Calculated properties

r2SCAN gives Ta6CN2 (space group P312) a cell volume per atom of 13 A^3/atom.

r²SCAN+U gives KWF7 (space group R3) a cell volume per atom of 17 A^3/atom.

r²SCAN+U predicts that MnH2CPO6 (space group C2/m) has a cell volume per atom of 11 A^3/atom.

PBE gives LiZnSb (space group P63mc) a cell volume per atom of 21 A^3/atom.

r²SCAN+U gives Sr2MnWO6 (space group I4/m) a cell volume per atom of 13 A^3/atom. Experiment gives Sr2MnWO6 (P21/c) a volume of 12.92 Å³/atom (diffraction).

r2SCAN gives LiTi2V2O6 (space group C2) a cell volume per atom of 10 A^3/atom.

r2SCAN predicts that MnTaN2 (space group Cmcm) has a cell volume per atom of 10 A^3/atom.

PBE predicts that Sc2Ir5GaB2 (space group P4/mbm) has a cell volume per atom of 14 A^3/atom.